{"compound": "SnMg₂GeO₆", "space_group": "Pm", "system": "2/2 superlattice", "method": "PBEsol", "enthalpy of formation [eV per atom]": -2.0}
{"compound": "Ni₂Pt₂Co₂FeMn", "space_group": "Pmmm", "system": "2/2 superlattice", "method": "PBE", "mean Fe–neighbor distance (12 nearest neighbors) [Å]": 2.599}
{"compound": "WSeTe", "system": "sheet, parallel-stacked bilayer, Te on top of Se", "method": "PW91", "remark": "doubtful", "ionization potential [eV]": 5.2}
{"compound": "FeCo₂CSn", "space_group": "P4/mmm", "method": "PET-OMat-S (machine-learned potential)", "enthalpy of formation [eV per atom]": 0.0}
{"compound": "MoSe₂", "system": "sheet, bilayer, one layer rotated by 180°, Se at the hollow site", "method": "LDA", "interlayer binding energy of the bilayer [J m-2]": 0.163}
{"compound": "SnZrSe₂S₂", "space_group": "P3m1", "system": "2/2 superlattice", "method": "GW (G0W0 from PBE)", "calculated E_gap [eV]": 1.2}
{"compound": "SnSb₂Te₄", "system": "sheet, two monolayers stacked with a 180° twist, tellurium above tellurium", "method": "rev-vdW-DF2", "ionization potential [eV]": 5.0}
{"compound": "ordered CdTe₀.₅Se₀.₅", "space_group": "P4/nmm", "system": "4/4 superlattice", "method": "PBE", "volume per atom [A^3/atom]": 26}
{"compound": "PrSbTe", "space_group": "P4/nmm", "method": "PBEsol", "magnetization M [Bohr magnetons per atom]": 0.6}
{"compound": "GeBiSbSe₄", "system": "sheet, bilayer, parallel stacking, Se above subsurface Se", "method": "rSCAN", "density of states within about 0.2 eV of the Fermi energy [states/eV per atom]": 0.051}
{"compound": "GaInPAs", "space_group": "P3m1", "method": "PBEsol", "volume per atom [A^3/atom]": 24}
{"compound": "Zr₂Hf₂CN₃", "space_group": "Cm", "system": "4/4 superlattice", "method": "MS2", "density of states within about 0.4 eV of the Fermi energy [states/eV per atom]": 0.270}
{"compound": "NiPdTe₂Se₂", "space_group": "P2/m", "system": "1/1 superlattice", "method": "PBEsol", "mean Te–neighbor distance (3 nearest neighbors) [Å]": 2.619, "mean Se–neighbor distance (3 nearest neighbors) [Å]": 2.482}
{"compound": "CoRhRuTa", "space_group": "Pmmm", "method": "rSCAN", "calculated E_gap [eV]": 0.0}
{"compound": "CrW₂NbAsP", "space_group": "Pm", "system": "2/2 superlattice", "method": "PBE", "ρ_calc [g/cm³]": 11.17, "average nearest-neighbour interatomic distance [Å]": 2.545, "cell length a [Å]": 6.445, "unit cell dimension b [Å]": 3.220, "length of lattice vector c [Å]": 8.862, "angle between the a and c axes of the conventional cell [deg]": 90.24}
{"compound": "Na2Bi2S3Te", "space_group": "Cm", "method": "LDA", "reciprocal of the direction-averaged inverse hole effective mass [m₀]": 0.599}
{"compound": "Sc2AlGaN4", "space_group": "P4/mmm", "system": "1 + 1 superlattice", "method": "SevenNet-0 (machine-learned potential)", "enthalpy of formation [eV per atom]": -1.2}
{"compound": "NbTaCN", "space_group": "P3m1", "system": "4/4 superlattice", "method": "PBEsol", "ρ_calc [g/cm³]": 11.65, "average nearest-neighbour interatomic distance [Å]": 2.186, "cell length a [Å]": 3.017, "length of lattice vector c [Å]": 21.69, "mean N–neighbor distance (6 nearest neighbors) [Å]": 2.219, "mean C–neighbor distance (6 nearest neighbors) [Å]": 2.196}
{"compound": "ferroelectric NbLiO₃", "space_group": "R3c", "method": "PBEsol", "volume per atom [A^3/atom]": 11, "measured": "volume = 10.63 Å³/atom (293 K, diffraction)"}
{"compound": "CdBr2", "system": "sheet", "method": "HSEsol", "calculated E_g^dir [eV]": 4.471}
{"compound": "Hg₂Nb₃Zr₃", "space_group": "R3̄", "system": "2/2 superlattice", "method": "SevenNet-0 (machine-learned potential)", "volume per atom [A^3/atom]": 20}
{"compound": "GaAlY₄N₆", "space_group": "P3̄m1", "system": "1/1 superlattice", "method": "PBE", "enthalpy of formation [eV per atom]": -1.2}
{"compound": "GeSSe", "space_group": "P3m1", "method": "LDA", "volume per atom [A^3/atom]": 20}
{"compound": "Zn₂MgCdSe₂S₂", "space_group": "P3m1", "system": "4/4 superlattice", "method": "revPBE", "volume per atom [A^3/atom]": 25}
{"compound": "ZnCdTe2", "space_group": "P-4m2", "method": "PET-OMat-S (machine-learned potential)", "enthalpy of formation [eV per atom]": -0.5}
{"compound": "IrCo", "space_group": "P6̄m2", "system": "1/1 superlattice", "method": "WC", "remark": "not the ground state", "density of states within about 0.4 eV of the Fermi energy [states/eV per atom]": 1.322, "spin polarization around the Fermi energy [%]": 6.39, "largest local spin magnetic moment μ_spin [Bohr magnetons]": 1.474}
{"compound": "HfSnO₄", "space_group": "Cmmm", "method": "mBJ", "m_e* [m₀]": 0.41}
{"compound": "Cd₂EuAs₂", "space_group": "P3̄m1", "method": "RPBE", "magnetization M [Bohr magnetons per atom]": 1.4, "measured": "saturation moment per atom = 1.42 μB (trigonal layered, in a saturating field, 2 K, SQUID magnetisation)"}
{"compound": "AlIn₂As₃", "space_group": "P3m1", "method": "PBEsol", "remark": "doubtful", "ρ_calc [g/cm³]": 5.072}
{"compound": "AuAg", "space_group": "P4/mmm", "system": "1/1 superlattice", "method": "PBEsol", "remark": "doubtful: the k-mesh, or the interpolation on it, may be too coarse", "density of states within about 0.4 eV of the Fermi energy [states/eV per atom]": 0.266}
{"compound": "WTe₂", "system": "sheet, 2L, θ = 180°, Te atop W", "method": "r2SCAN", "calculated E_gap [eV]": 1.2}
{"compound": "NiCoLaGe₂", "space_group": "P4/nmm", "system": "1/1 superlattice", "method": "LDA", "remark": "doubtful", "magnetization M [Bohr magnetons per atom]": 0.1}